How well do first-principles methods describe (H3O)In(HPO3)2 (P63mc)?

### Volume
| source | value | notes |
|---|---|---|
| r2SCAN+rVV10 | 10.77 Å³/atom | calculated |
| measured | 11.31 Å³/atom | 293 K, diffraction |